Benchmark for quaternary Heusler MnCoRhSn (F-43m)

Net moment. Calculations give 1.255 μB/atom with PBEsol+SOC, 1.292 μB/atom with r²SCAN, 1.353 μB/atom with HSE06, 1.257 μB/atom with SOGGA11, 1.268 μB/atom with MS-B86bl, 1.241 μB/atom with LDA, 1.253 μB/atom with GGA-PBEsol and 1.257 μB/atom with TPSS. Experiment gives 1.208 μB (saturation moment per atom, 5 K, SQUID magnetometry).

Lattice constant a. Calculations give 6.076 Å with GGA-PBEsol and 6.144 Å with r²SCAN. Measurements give 6.149 Å (powder XRD).